ReAu3AlSi(001) surface (P2_1/m) | RPBE | ΔE_COOH* (RPBE): 0.15 eV | ΔE_HCOO* (RPBE): -0.14 eV | DFT-RPBE adsorption energy of COOH relative to that of HCOO: 0.29 eV
Be31InPTe31 (P1) | HSE06 | computed band gap Eg: 2.62 eV
Mg3Zn16AlO(OH)20F19 (P1) | r2SCAN | volume: 8.8 Å³ per atom
Fe5Ga2B2 (Cmce) | r2SCAN | maximum local moment m_max: 2.54 μ_B | magnetisation μ0M: 0.00 T | magnitude of the spin polarization at the Fermi level: 0.00 % | magnetic energy difference ΔE = E_other − EFM (lowest-energy other order): -5 meV per magnetic atom
KCu2PSe4 (P2_13) | r2SCAN+rVV10 | volume: 23.9 Å³ per atom
ThZrMn18Co20 (I4/m) | r2SCAN | shear modulus G: 106 GPa | modulus of elasticity in tension: 268 GPa
Os2TaIn(331) surface (Fm-3m) | r2SCAN | E_vac − EF: 4.12 eV
Sc7PbB12Bi (P3m1) | r2SCAN+rVV10 | computed band gap Eg: 0.00 eV
SiBAsO6 (P2_12_12_1) | r2SCAN+rVV10 | ρ_calc: 3.24 g cm⁻³ | E_hull (compound itself excluded from the hull): 29 meV per atom | cohesion energy: 5.67 eV per atom
HfNi12In2Ga13 (I-4m2) | r2SCAN+rVV10 | volume: 13.8 Å³ per atom
AlV2O4 (P2_1/m) | r2SCAN | computed band gap Eg: 0.17 eV
Sr2NiIr (R3m) | r2SCAN+rVV10 | ρ_calc: 5.90 g cm⁻³ | E_hull (compound itself excluded from the hull): -4 meV per atom | cohesion energy: 4.27 eV per atom | density of states at the Fermi level: 1.07 per eV per atom
Hf2N(10-14) surface (R-3m) | r2SCAN | E_vac − EF: 3.48 eV
kesterite Cu2MgSnSe4(110) surface | r2SCAN | surface energy γ: 0.75 J/m2
Ru3Zn (C2/m) | r2SCAN | formation energy from the elements: 0.00 eV per atom
Mn8Ir9Au5Al4 (Cmmm) | r2SCAN | bulk elastic modulus: 181 GPa
K9Ga25As20 (P-43m) | r2SCAN+rVV10 | bulk elastic modulus: 56 GPa
inverse spinel CuGa2O4 (Imma) | HSE06 | computed band gap Eg: 3.19 eV [experiment: CuGa2O4 (amorphous): optical gap 3.59 eV (film, as-deposited by RF sputtering, not crystallized, Tauc plot)]
Ca3Mn3SnO8 (R-3m) | HSE06 | formation energy from the elements: -2.29 eV per atom
Li2Ba2Mg2Al2GeSiN8 (P-4) | HSEsol | ρ_calc: 4.54 g cm⁻³ | E_hull (compound itself excluded from the hull): 17 meV per atom
Ti9Si5Te2 (P2_1/c) | r2SCAN | volume: 16.5 Å³ per atom
Cu3NbO6 (Ia-3) | r2SCAN | ρ_calc: 5.82 g cm⁻³ | E_hull (compound itself excluded from the hull): 101 meV per atom | cohesion energy: 4.89 eV per atom
AsPSe3 (Pnn2) | r2SCAN+D4 | magnetic moment: 0.00 μ_B/atom
L12 ErPt3, compare: elements | BEEF-vdW | E_f (BEEF-vdW): -1.058 eV per atom | formation energy uncertainty from the BEEF-vdW ensemble: 0.088 eV per atom [experiment: formation enthalpy -370 kJ/mol (give or take 0.019, by direct synthesis calorimetry)]